DFT results

With r2SCAN+U, we obtain for Li2TiVO4 (space group Imma) (remark: the magnetic order is undecided) a magnetic moment of 0.00 μ_B/atom.
Calculations on SnInAuPdLa (space group P4/nmm) with r²SCAN yield an enthalpy of formation of -0.80 eV/atom.
Calculations on Sc3Cu2Be13 (space group P6/mmm) with GGA-PBE yield a shear modulus G of 83 GPa and a Young's modulus (Y) of 200 GPa.
Calculations on CdHgSrF6 (space group Imm2) with r2SCAN+rVV10 yield a magnetic moment of 0.00 μ_B/atom.
Calculations on wurtzite MgS (space group P63mc) with r²SCAN yield a crystallographic density Dx of 2.06 g/cm³ and an atomisation energy per atom of 3.99 eV/atom. Experiment gives MgS (Fm-3m) a density of 2.68 g/cm³ (pycnometry) and a cohesive energy of 185 kcal/mol (six-coordinate structure).
With r²SCAN, we obtain for Ru3ZrB (space group Pm-3m) a calculated E_gap of 0.00 eV.
Calculations on VCrO3 (space group R-3) with r2SCAN+U yield a crystallographic density Dx of 5.05 g/cm³.
With r²SCAN, we obtain for Gd2AsTe (space group I41/amd) a magnetic moment of 0.00 μ_B/atom.
Calculations on SrLaMgRuO6 (space group Pc) with r²SCAN yield an enthalpy of formation of -2.69 eV/atom.
With r2SCAN+rVV10 with independent particles and G0W0's gap, where absorption reaches 1 per μm, we obtain for rhombohedral CsGeCl3 (space group R3m) (gap: G0W0, wavelength: 589, thickness: 500) a photon energy at which the absorption coefficient reaches 1 μm⁻¹ of 3.39 eV.
With HSE, we obtain for TiNiAc2O6 (space group R-3) a calculated min. direct gap of 4.59 eV.
Calculations on spinel Rh2CoS4 with r2SCAN linear response yield a magnon band width W_mag (linear-response method) of 66 meV, a θCW (linear response) of -265 K and a spin-wave velocity (linear response) of 31.2 km s⁻¹. When it is measured, the Curie-Weiss temperature is -400 K (spinel, Curie-Weiss range 450-800 K).
Calculations on YCl3 (space group R-3) with r2SCAN+D4 yield a volume per atom of 30.7 Å³/atom. As measured, YCl3 (C2/m) has a volume of 31.05 Å³/atom (diffraction).
With r2SCAN+rVV10, we obtain for KRbSe (space group F-43m) a shear modulus G of 7 GPa and a Young's modulus (Y) of 19 GPa.
Calculations on Ni5La2H8 (space group P321) with GGA-PBEsol yield a magnetic moment of 0.00 μ_B/atom.
Calculations on AuTlS2 (space group P3121) with r2SCAN+rVV10 yield a magnetic moment of 0.00 μ_B/atom.
With r²SCAN, we obtain for KNaCd2H6 (space group R32) an enthalpy of formation of -0.04 eV/atom.
With GGA-PBE, we obtain for Ir2Tm (space group Fd-3m) a crystallographic density Dx of 17.22 g/cm³, a decomposition energy ΔEd (compound minus competing phases) of -126 meV per atom and an electronic DOS g(EF) of 0.57 per eV per atom.
With r²SCAN, we obtain for BiPbPd3S2 (space group R-3m) an enthalpy of formation of -0.42 eV/atom.
With r2SCAN+rVV10, we obtain for Sn3PbO8 (space group Pmn21) a volume per atom of 12.5 Å³/atom.
With r2SCAN+D4, we obtain for Mo2AcLaN6 (space group Pm) a volume per atom of 13.3 Å³/atom.
Calculations on PtRhTa (space group Imm2) with r²SCAN yield a magnetic moment of 0.00 μ_B/atom.
With r²SCAN, we obtain for Ti6Bi2N (space group P-3m1) an enthalpy of formation of -0.59 eV/atom.
With HSE06 with spin-orbit coupling, we obtain for Bi2Ge2TeSe4 (space group P-3m1) a difference between the direct and fundamental band gaps (HSE06+SOC) of 0.04 eV and a spin–orbit lowering of the HSE06 gap Eg of 0.57 eV.
With r²SCAN, we obtain for Bi7Au2U (space group P-3m1) a largest site-resolved magnetic moment of 2.55 μ_B, a magnetization of 0.00 T, a magnitude of the spin polarization at the Fermi level of 0.0 % and a min(E_non-FM) − EFM of -6 meV per magnetic atom.
With r²SCAN, we obtain for CrMgN2 (space group Pna21) an enthalpy of formation of -0.82 eV/atom.
Calculations on Co3Ni5O10 (space group Cm) with r2SCAN+U yield a crystallographic density Dx of 5.91 g/cm³, a decomposition energy ΔEd (compound minus competing phases) of 78 meV per atom and an electronic DOS g(EF) of 0.22 per eV per atom.
Calculations on VMnCoN3 (space group Cc) with r²SCAN yield a volume per atom of 11.2 Å³/atom.
Calculations on TlCl2 (space group I41/a) with r2SCAN+rVV10 yield a bulk modulus of 20 GPa.
Calculations on PdNiO2 (space group R-3m) with r²SCAN yield a volume per atom of 10.2 Å³/atom.
With r2SCAN+rVV10, we obtain for Bi2BaO4Cl (space group Cmmm) a largest site-resolved magnetic moment of 0.25 μ_B and a magnitude of the spin polarization at the Fermi level of 0.0 %.
With GGA-PBE, we obtain for ZrRuSi (space group P-62m) a shear modulus G of 101 GPa and a Young's modulus (Y) of 258 GPa.